Calculated properties

Formula & Symmetry & Case & Functional & Remark & Top optical phonon [cm⁻¹] & experiment \\
\hline
CsKTe & F-43m & - & MACE-MPA-0+D3(BJ) (machine-learned potential) & without LO-TO splitting & 81 & - \\
Ti2PtS3Se3 & P3m1 & - & rVV10 & without LO-TO splitting & 326 & - \\
Cu2ZnSnS2Te2 & Fmm2 & at 8 GPa & PET-OMat-S (machine-learned potential) & without LO-TO splitting & 323 & - \\
ceria (CeO2) & Fm-3m & -1% biaxial strain in the (001) plane & PBEsol & without LO-TO splitting & 452 & unstrained CeO2 (fluorite, Fm-3m): highest zone-centre phonon = 465 cm⁻¹ \\
Ca2AgAlTe4 & I-42m & - & PBEsol & without LO-TO splitting & 293 & - \\
Sr2Mg3O5 & Immm & +1.6% uniaxial strain along [001], other dimensions held & r2SCAN & without LO-TO splitting & 573 & - \\
TiNbZn2 & P4/mmm & +2% uniaxial strain along [100], other dimensions held & PBEsol & without LO-TO splitting & 285 & - \\
Ba2CdH6 & P-3m1 & on the lattice of Ba2MgH6 & r2SCAN & without LO-TO splitting & 1237 & - \\